DFT results

Compound, Symmetry, System, Theory, Remark, Result, expt.
MnAuS₂, C2/c, -, PBEsol, -, mean distance from the Mn site to its 6 nearest neighbours 2.290 Å, -
PdSiS₄, P2/m, -, rev-vdW-DF2, -, energy of formation -0.55 eV per atom, -
Al₂ZnO₄ spinel, Fd3̄m, -, vdW-DF3-opt1, -, calculated smallest direct gap 4.027 eV, -
ReWS₄, P3̄m1, -, r2SCAN+D3(BJ), -, volume 17.8 Å³ per atom, -
Ga₂As₂Se₃Te₃, P2/m, "[010] axis strained by +1%, remaining dimensions unchanged", HSE06, -, calculated band gap 0.00 eV, -
orthorhombic AgCNS, -, uniaxial [001] strain of +1%, r2SCAN, -, lattice constant a 6.920 Å; lattice constant b 11.22 Å; lattice constant c 4.148 Å; density 3.422 g/cm³; mean distance to the nearest neighbour 1.542 Å; shortest distance from C to its first shell of neighbours 1.172 Å, "AgCNS (Pnnm): a = 7.043, b = 11.219, c = 4.083 Å (diffraction, on the paper's own axes); unstrained AgCNS (C2/c): density 3.746 g/cm³"
BaTl2Se2O8, R-3m, -, r2SCAN, doubtful: two programs disagree under PBEsol, hole mass (harmonic mean over directions) 2.517 m_e, -
ReMoS₂Te₂, Cm, -, HSE06+D3(BJ), doubtful: it includes the strain energy of another functional's geometry, energy of formation -0.45 eV per atom, -
IrCr2SbO8, Cmmm, on the lattice of IrCr2BiO8, HSE06, doubtful, largest spin moment on one atom 2.835 μB, -
Ga₂AlAg₃S₆, P31c, -, PBEsol, -, hole mass (harmonic mean over directions) 0.575 m_e, -
Na3SbTe4, Cmmm, -, PBEsol, -, volume 29.8 Å³ per atom, -
AgCsS₃, C2/c, +1% isotropic strain within the (001) plane, GW (G₀W₀@PBEsol), -, calculated smallest direct gap 3.033 eV, -